Calculated properties

SCAN+rVV10 predicts that a Si dopant on an Ir site (SiIr) in D019 MoIr₃ (substitution level 1/18) (remark: doubtful: it includes the strain energy of another functional's geometry) has a substitution energy of 0.55 eV.

r²SCAN predicts that neutral Rh on the Al site (RhAl) (site 1 of 2) in Al2 Ni1 Rh1 (space group P4/mmm, tetragonal) (24-atom simulation cell) (remark: doubtful: the average over energy may be far from the value at the Fermi level itself, and can even change the other way) has a density of states within about 0.4 eV of the Fermi level of 0.489 states/eV per atom.

r²SCAN gives a Hf dopant on a Nb site (HfNb) (4-fold site) in Ba2 Nb5 O9 (space group P4/mmm, tetragonal) (doped with 10% hafnium) a density of states within about 0.4 eV of the Fermi level of 0.211 states/eV per atom.

LDA predicts that a (110) slab of Be1 Cl3 Tl1 (space group C2/m, monoclinic) (thickness t = 13.5 Å) has an ionization energy of 6.85 eV.

r²SCAN predicts that Ag1 K2 Se4 V1 (space group Fddd, orthorhombic) has a lattice constant a of 5.986 Å, a lattice constant b of 13.45 Å, a lattice constant c of 23.17 Å, a density of 3.938 g/cm³, a mean distance to the nearest neighbour of 2.613 Å and a shortest distance between two atoms of 2.303 Å. Experiment gives it a = 5.972, b = 13.302, c = 23.099 Å (diffraction, on the paper's own axes).

SG4 gives a neutral missing Ca atom (VCa) in Ca1 La1 Se2 (space group I4₁/amd, tetragonal) (32-atom simulation cell) a density of states within about 0.4 eV of the Fermi level of 0.387 states/eV per atom.

r2SCAN+SOC gives cubic Rb₂SnBr₆ a theoretical band gap of 1.47 eV.

AM05 predicts that Li1 Na3 O4 (space group Cm, monoclinic) (remark: doubtful: the cell and its end members may not have kept one structure) has an energy of mixing from LiO and NaO in the C2/m structure of 38.13 meV/atom.

PBEsol predicts that a Ru dopant on a Si site (RuSi) in Ir3 Si1 (space group I4/mcm, tetragonal) (substitution level 1/8) has a density of states within about 0.4 eV of the Fermi level of 0.626 states/eV per atom, a spin polarisation near the Fermi level of -0.95 %, a net spin moment of the cell of 0.498 μB and a largest spin moment on one atom of 0.283 μB.

HSE06 predicts that a Cd dopant on an Au site (CdAu) in Au1 Pd2 (space group I4/mmm, tetragonal) (substitution level 1/9) has a substitution energy of -1.25 eV.

LDA gives a (0001) slab of Ni3Sn-type UPt₃ (thickness t = 7.4 Å) a density of states within about 0.2 eV of the Fermi level of 1.991 states/eV per atom, a spin polarisation near the Fermi level of 83.37 % and a largest spin moment on one atom of 1.572 μB.

r²SCAN predicts that Ni4 Ru2 Si10 V1 W1 (space group C2, monoclinic) has a density of 6.287 g/cm³, a mean distance to the nearest neighbour of 2.352 Å, a lattice constant a of 5.523 Å, a lattice constant b of 16.50 Å, a lattice constant c of 5.520 Å and a β of the conventional cell of 90.62 °.

MACE-MPA-0 (machine-learned potential) gives the (010) surface of Ca3Ag2Ge4 (space group C2/m) (4.4 Å film) a surface energy of 0.74 J/m².

HSE06 gives a 2D sheet of Ni1 S2 (space group P2₁/c, monoclinic) (1-layer) an ionization energy of 6.25 eV.

PBEsol gives a Cd dopant on a Zn site (CdZn) (next to 1 Ni and 2 Zn) in La2 Ni1 Zn3 (space group Pmm2, orthorhombic) (substitution level 1/12) a substitution energy of 0.05 eV.

r²SCAN gives a (100) slab of Cu2 Ga1 Hf2 (space group P4/mbm, tetragonal) (thickness t = 13.0 Å) a mean distance to the nearest neighbour of 2.533 Å, a distance between the film's outermost nuclei of 11.66 Å and a shortest distance between two atoms of 2.407 Å.

PET-MAD-S 1.6 (machine-learned potential) gives a neutral missing Ga atom (VGa) in Ba1 Ca1 Ga2 Si2 (space group P6₃/mmc, hexagonal) (supercell size: 36 atoms, reference: pure elements) a formation energy of 1.32 eV.

r²SCAN predicts that a neutral Pt vacancy (next to 8 Fe and 4 Ni) in Fe4Pt3Ni5 (space group P4/mmm) (48-atom cell) has a density of states within about 0.4 eV of the Fermi level of 0.817 states/eV per atom, a spin polarisation near the Fermi level of -64.72 %, a net spin moment of the cell of 68.47 μB and a largest spin moment on one atom of 3.160 μB.

r²SCAN gives As substituting for S in RaSrS2 (space group R-3m) (1 in 14) a lattice constant a of 4.498 Å, a lattice constant c of 21.99 Å, a mean distance from the doped site to its 6 nearest neighbours of 3.264 Å and a change in volume per atom of 1.170 %.

EAM (force field) gives Pt2 Ta5 W1 (space group P4̄m2, tetragonal) a shear modulus (Hill average) of 63.97 GPa, a Young's modulus (Hill average) of 173.2 GPa, a highest zone-centre vibration of the computed cell of 226.5 cm⁻¹, an energy of mixing from W3Pt and Ta3Pt in the Pm-3n structure of -10.27 meV/atom, a Poisson's ratio (Hill average) of 0.354 and a longitudinal speed of sound in a polycrystal of 4.051 km/s.

mBEEF predicts that a Cd dopant on an Ag site (CdAg) (site 1 of 2) in Ag1 Cr1 S4 Ti1 (space group P2/m, monoclinic) (substitution level 1/4) (remark: doubtful: the moment doesn't fit the electron count, so bands are partly filled on this k-mesh) has a theoretical widest gap near the Fermi level of 0.464 eV and a theoretical gap between filled and empty levels of 0.000 eV.

r²SCAN gives S2 Sc6 Se1 Te3 (space group C2/m, monoclinic) a density of states within about 0.4 eV of the Fermi level of 0.469 states/eV per atom.

SCAN+rVV10 gives a sheet of Bi3InSb2Te9 a theoretical widest gap near the Fermi level of 0.714 eV and a theoretical gap between filled and empty levels of 0.714 eV.

LDA gives a neutral missing La atom (VLa) in La2 Pd5 Pt1 (space group Pbam, orthorhombic) (32-atom simulation cell) a density of states within about 0.4 eV of the Fermi level of 0.660 states/eV per atom.